First-principles data

At the r²SCAN level, hexagonal TiTcSi in P-62m shows a mean atomic volume of 14.2 A^3/atom.
According to r²SCAN, LuFeCo5P4 in Amm2 has a ΔEf of -0.67 eV/atom.
According to r²SCAN, orthorhombic Sr2Ta2Mo2O13 in Fmm2 has a net magnetic moment μ of 0.00 Bohr magnetons per atom.
According to r²SCAN, hexagonal SrRh2 in P63/mmc has a mean atomic volume of 18.9 A^3/atom.
At the r2SCAN+U level, orthorhombic CsFeO2 in Pnma shows a crystal density of 4.86 g/cm3.
At the r2SCAN+rVV10 level, LaCuOS in P4/nmm shows a mean atomic volume of 16.6 A^3/atom. Measurements on LaCuOS (P4/nmm) find a volume of 17.00 Å³/atom (diffraction).
According to r2SCAN+rVV10, 2H-niobium disulfide has an absolute value of the spin polarization at EF of 71 %.
At the r2SCAN+rVV10 level, LuYAg2Se4 in R-3m shows a mean atomic volume of 23.3 A^3/atom.
According to r²SCAN, triclinic FeTlAs in P-1 has a calculated energy gap of 0.30 eV.
At the r²SCAN level, hexagonal CmF3 in P63/mmc shows a mean atomic volume of 12.9 A^3/atom.
At the r2SCAN+rVV10 level, trigonal Zr2BSe2 in P-3m1 shows a mean atomic volume of 20.6 A^3/atom.
At the r²SCAN level, MoNiSi in P-62m shows a shear modulus G of 104.7 GPa and an E-modulus of 275 GPa.
At the GGA-PBE level, TiVO3 in Pnma shows a ΔEf of -2.44 eV/atom.
According to r2SCAN+U, CoVAs2O6 in P4122 has a net magnetic moment μ of 0.00 Bohr magnetons per atom.
At the r2SCAN+rVV10 level, trigonal HfMnSb2 in P-3m1 shows a net magnetic moment μ of 1.05 Bohr magnetons per atom.
According to r²SCAN, orthorhombic Cs2AgAuF8 in Fmmm has a crystal density of 4.73 g/cm3, an energy above the convex hull of competing phases of 16 meV per atom and a cohesive energy Ec of 3.15 eV/atom.